DFT results

We ran PBEsol on FeNiO2 in C2/m, #12 (-1% uniaxial deformation along [010]) and found that its maximum atom-resolved spin moment is 3.296 μB, its strain energy E_s is 0.265 meV/atom and its applied uniaxial stress (σ > 0 for tension) is -1.285 GPa. We ran PBEsol on ZrNb3Si4 in Pmmm, #47 (remark: doubtful) and found that its DOS near E_F (about ±0.2 eV) is 0.496 states/eV per atom. When YScAl2N4 in P4/mmm, #123 is calculated with PBEsol, the volume is 11 A^3/atom. When ordered Ge0.5Si0.5O2 in Cmmm, #65 (ε = +3% along [010], all other strain components zero) is calculated with GW (G₀W₀@LDA), the calculated VBM–CBM gap is 5.0 eV. We ran HSE06@PBE on La2O2Se in P-3m1, #164 (+1% uniaxial deformation along [0001]) and found that its calculated min. direct gap is 3.897 eV. When CdZrO2Se in P4/mmm, #123 is calculated with LDA, the heat of formation is -2.0 eV per atom. When ordered W0.25Mo0.75 in P4/mmm, #123 is calculated with PET-OMat-S (machine-learned potential), the bulk modulus B_0 is 259 GPa. When CaCdAsI in Pmm2, #25 is calculated with PBEsol, the calculated min. direct gap is 1.380 eV. When MgCdZn2S4 in Amm2 is calculated with HSE06@PBE, the calculated min. direct gap is 2.922 eV. When Sn2OF5 in C2/m, #12 is calculated with HSE06, the calculated min. direct gap is 3.623 eV. We ran PBEsol on NiZnGa2 in P-3m1, #164 and found that its density is 7.025 g/cm³, its mean nearest-neighbour distance is 2.400 Å, its lattice parameter along the a axis is 3.882 Å, its lattice constant c is 4.773 Å and its mean Ga-site bond distance (CN = 6) is 2.553 Å. We ran MACE-MPA-0 (machine-learned potential) on CoMo2 in Fmmm and found that its heat of formation is 0.1 eV per atom. We ran PBE on rock-salt NaF in Fm-3m, #225 (+1.5% isotropic strain within the (111) plane) and found that its volume is 13 A^3/atom. In experiments on unstrained NaF (Fm-3m), the volume is 12.44 Å³/atom (303 K, diffraction). We ran HSE06@PBE on AlBN2 in R3m, #160 (external pressure of 5 GPa) and found that its calculated min. direct gap is 5.374 eV. When Sr2GdMoO6 in P21/c is calculated with PBE+U, the maximum atom-resolved spin moment is 6.840 μB. We ran SevenNet-0 (machine-learned potential) on ordered Sc0.8In0.2N in Immm, #71 and found that its heat of formation is -1.5 eV per atom.